* AgCuAl2Se4 in I-42m, No. 121: PBEsol (remark: doubtful: it relaxed to a cell whose proportions differ from the given one's by over 8%) cell volume per atom 23 Å^3/atom
* AgPd2Zn in P4/mmm, No. 123, initial symmetry P4/mmm: PET-MAD-S 1.6 (machine-learned potential) cell volume per atom 15 Å^3/atom
* La2PtAs2 in P63/mmc, No. 194, (0001) biaxial strain, ε = +3%: r2SCAN cell volume per atom 26 Å^3/atom
* CuBiO2 in P21/m, No. 11: r2SCAN+D3(BJ) cell volume per atom 16 Å^3/atom
* Mn3NP in Cmcm, spins alternating (100) planes: PBEsol cell volume per atom 10 Å^3/atom
* alpha-SrAl2O4: rigid-ion Morse (force field) cell volume per atom 13 Å^3/atom [experimental value: volume = 13.71 Å³/atom (diffraction)]
* AlB2-type HfB2 in P6/mmm: PBEsol cell volume per atom 10 Å^3/atom [experimental value: volume = 9.90 Å³/atom (diffraction)]
* Cu3VSe2Te2 in I-4m2, No. 119: r2SCAN cell volume per atom 24 Å^3/atom